First-principles data

SrH4O3 (Pmc21), -1.6% (100) biaxial strain by optB88-vdW → cell volume per atom 9.0 Å³/atom
BaSnRu2O6 (Imm2) by PBE → cell volume per atom 12.9 Å³/atom
ordered Ge0.75Si0.25 (P3m1), +2.4% uniaxial deformation along [11-20] by Tersoff (force field) → cell volume per atom 22.3 Å³/atom
NiV2O6 (P-1) by PBEsol → cell volume per atom 10.5 Å³/atom [lab value: volume 10.88 Å³/atom (diffraction)]